Formula  Symmetry  System  Functional  Remark  Work function [eV]  measured
MnP-type PdSi  Pnma  (010) surface, 6.9 Å film  DFT (LDA)  -  4.79  -
CuAu-type LiBi (110) surface  -  9.4 Å film  DFT-PBEsol  -  3.78  -
trigonal VSi₃C₄ (112̄0) surface  P3m1  4.7 Å film  DFT-PBE  -  4.84  -
TiBr3  R-3  sheet, 1 layer  DFT (LDA)  -  5.16  -
YCI  -  tellurium atom occupying an iodine lattice site in a sheet, 1 in 8  DFT-PBE  doubtful  4.32  -
orthorhombic Ba₂PdO₃ (100) surface  Immm  5.8 Å film  DFT-PBE  -  2.94  -
cubic Ni (110) surface  Fm3̄m  14.7 Å film  revPBE  -  3.94  work function = 5.04 eV (fcc, single crystal, (110) face, photoemission)
WC-type NbN (112̄0) surface  P6̄m2  5.9 Å film  DFT-PBE  -  3.96  NbN (phase not stated): work function = 3.92 eV
Mo3ReS8  -  sheet  DFT-PBE  -  4.37  -
trigonal Zr₂TaC₃ (101̄0) surface  P3̄m1  5.6 Å film  DFT (r2SCAN)  -  3.50  -
Pt2AuAg  C2/m  (010) surface, 7.0 Å film  WC  -  4.65  -
L12 Pd₃Fe (111) surface  -  11.0 Å film  DFT (r2SCAN)  -  4.95  -
NaCl-type HfC (001) surface  -  4.6 Å film  DFT-PBEsol  -  3.09  HfC (Fm-3m): work function = 4.63 eV
hcp Ge (0001) surface  P6₃/mmc  10.0 Å film  DFT (r2SCAN)  -  4.43  Ge (diamond, Fd-3m): work function = 4.8 eV
FeB-type TiSi (100) surface  Pnma  12.9 Å film  DFT-PBEsol  -  2.98  -
monoclinic CoPdSi₂ (010) surface  P2₁/m  9.9 Å film  AM05  -  4.66  -
tetragonal TaP (110) surface  I4₁md  7.0 Å film  DFT-PBEsol  -  4.24  -
WC-type VN (112̄0) surface  -  8.2 Å film  DFT-PBEsol  -  4.16  VN (Fm-3m): work function = 3.56 eV
brezinaite (Cr₃S₄)  -  (001) face, 16.2 Å film  DFT-PBE  -  5.16  -
orthorhombic Fe₂N (001) surface  Pbcn  9.5 Å film  DFT-PBE  -  3.80  -
ordered TiS₀.₅TeSe₀.₅  -  2D form  HSEsol  -  4.91  -
LaCuSbO  P4/nmm  (100) surface, 8.2 Å film  PW91  -  2.81  -
tetragonal BaCoNiAs₂ (100) surface  I4̄m2  8.1 Å film  DFT-PBEsol  doubtful  3.40  -
ScBi₂SbTe₆  -  lead atom occupying a bismuth lattice site (site 2 of 2) in a sheet, 1 in 4  DFT-PBE  doubtful  4.89  -
ZrTe5  -  sheet  DFT-PBE  doubtful  4.40  -
VTaAs₂Br₂  -  2D form  DFT-PBEsol  doubtful  3.94  -
RhCoPt2  C2/m  (010) surface, 8.1 Å film  DFT-PBEsol  -  5.05  -
NiAs-type CrSb  P63/mmc  (10-10) surface, 13.7 Å film  r2SCAN+rVV10  -  5.03  -
Co2Pd  -  (110) film, about 7 Å thick ({100} on the underlying cubic axes), with Cu for the outermost Pd  DFT-PBEsol  -  4.76  -
L11 CoPt (112̄0) surface  -  8.0 Å film  DFT-PBEsol  -  4.96  -
TiSnS₂Se₂  -  2D form  DFT (r2SCAN)  doubtful  6.05  -
rhombohedral GeSe  -  2D form, 5 layers  rSCAN  doubtful  5.29  GeSe (Pnma): work function = 5.27 eV (photoemission)